DFT results

The (11-20) surface of PdPtSbI [P3m1] (4.2 Å film) was studied in DFT (PBE), where its calculated bandgap energy equals 0.00 eV. a RuCoNiAl₆(11-20) slab [P3m1] (8.1 Å thick film) was studied in DFT (PBEsol), where its calculated bandgap energy equals 0.00 eV. A (001)-oriented surface of MgO (magnesium monoxide) (17.0 Å thick film) was studied in PBE+D3(BJ), where its calculated bandgap energy equals 3.65 eV. Measurements on bulk MgO (rock salt, Fm-3m) find a band gap of 7.7 eV. Within LAK, rock-salt lithium iodide is found to have a calculated bandgap energy of 5.34 eV. Experimentally, LiI (Fm-3m) has a band gap of 6.1 eV (rock salt, mostly low-temperature values). Within DFT (PBE), the (100) surface of Rh3Te2 [Cmcm] (7.4 Å film) is found to have a calculated bandgap energy of 0.00 eV. Within HSE06@PBE, a (11-20)-oriented surface of BiSb (bismuth antimonide) [R3m] (9.0 Å thick film) is found to have a calculated bandgap energy of 0.28 eV. In₅AlAs₅P [Pmm2] was studied in r2SCAN meta-GGA, where its calculated bandgap energy equals 0.47 eV. Within DFT-LDA, a (100)-oriented surface of NbP₂ (niobium diphosphide) [C2/m] (15.4 Å thick film) is found to have a calculated bandgap energy of 0.00 eV. Within HSE06 hybrid DFT, ordered In₀.₅Ga₁.₅O₃ [R3] is found to have a calculated bandgap energy of 3.88 eV. Experimentally, In0.5Ga1.5O3 (alloy) has a band gap of 4.55 eV (film). a FeCoNi(100) slab [Imm2] (4.9 Å thick film) was studied in DFT (PBE), where its calculated bandgap energy equals 0.00 eV. The (100) surface of Mg2Cu2SnSb [Pmn21] (8.7 Å film) was studied in vdW-DF-cx, where its calculated bandgap energy equals 0.00 eV. BaCa₂S₃ [P-3m1] was studied in DFT (PBEsol), where its calculated bandgap energy equals 1.85 eV. Within HSE06@PBE, an ordered Cd₀.₅Zn₀.₅Se₀.₅Te₀.₅(11-20) slab [P3m1] (6.4 Å thick film) is found to have a calculated bandgap energy of 2.67 eV. NaI (sodium iodide) [Fm-3m] was studied in DFT (PBE), where its calculated bandgap energy equals 3.74 eV. In experiments on it, the band gap is 5.9 eV (at an uncertain temperature). Within DFT (PBE), a Ta₂MoSi₆(001) slab [C222] (13.1 Å thick film) is found to have a calculated bandgap energy of 0.00 eV. Within DFT (PBE), the (110) surface of Li3Cd [Fm-3m] (13.9 Å film) is found to have a calculated bandgap energy of 0.00 eV. Within vdW-DF-C09, a freestanding sheet of ordered Zr₀.₇₅Ti₀.₂₅Se₂ [Pmm2] (2 layers thick) is found to have a calculated bandgap energy of 0.32 eV. PtSSe [C2/m] was studied in optB86b-vdW, where its calculated bandgap energy equals 0.00 eV. TiCoNi₂Al₂ [P3m1] was studied in DFT (PBE), where its calculated bandgap energy equals 0.00 eV. InAl₅N₆ [C2/m] was studied in HSE06@PBE, where its calculated bandgap energy equals 4.57 eV. The (0001) surface of HgSn3 [P63/mmc] (8.2 Å film) was studied in r2SCAN meta-GGA, where its calculated bandgap energy equals 0.00 eV. a marcasite sodium hyperoxide(010) slab (11.1 Å thick film) was studied in r2SCAN meta-GGA, where its calculated bandgap energy equals 0.00 eV. The (110) surface of Pb2SSe [P4/mmm] (6.1 Å film) was studied in revPBE, where its calculated bandgap energy equals 1.57 eV. When bulk PbS0.5Se0.5 (alloy, Fm-3m) is measured, the band gap is 0.33 eV (300 K). Within DFT (PBEsol), an orthorhombic sodium fluoborate(001) slab (13.7 Å thick film) is found to have a calculated bandgap energy of 7.71 eV. Within DFT (PBE), a (100) film of Ni2Ag3 (about 8 Å thick, with Cu for the outermost Ag) is found to have a calculated bandgap energy of 0.00 eV. A freestanding sheet of ZrS₂ (zirconium disulphide) [P-3m1] (3 layers thick) was studied in DFT-LDA, where its calculated bandgap energy equals 0.80 eV. Experiment gives bulk ZrS2 (1T, P-3m1) a band gap of 1.7 eV. A freestanding sheet of ordered W₀.₅Mo₀.₅O₃ [Pmc2₁] (2 layers thick) was studied in LAK, where its calculated bandgap energy equals 1.07 eV. Within DFT-LDA, a freestanding sheet of CdSn₅O₆ [Pmm2] (2 layers thick) is found to have a calculated bandgap energy of 0.18 eV. Within DFT (PBE), YAlN₂ [P3m1] is found to have a calculated bandgap energy of 1.79 eV. Within HSE06@PBE, K₂BaSnO₄ [P-1] is found to have a calculated bandgap energy of 3.29 eV. Within DFT (PBEsol), the (10-10) surface of wurtzite AlAs [P63mc] (6.9 Å film) is found to have a calculated bandgap energy of 1.52 eV. In the lab, bulk AlAs (F-43m) shows a band gap of 2.2 eV (298 K). Within DFT (PBEsol), Hf₂CSi [Imm2] is found to have a calculated bandgap energy of 0.00 eV.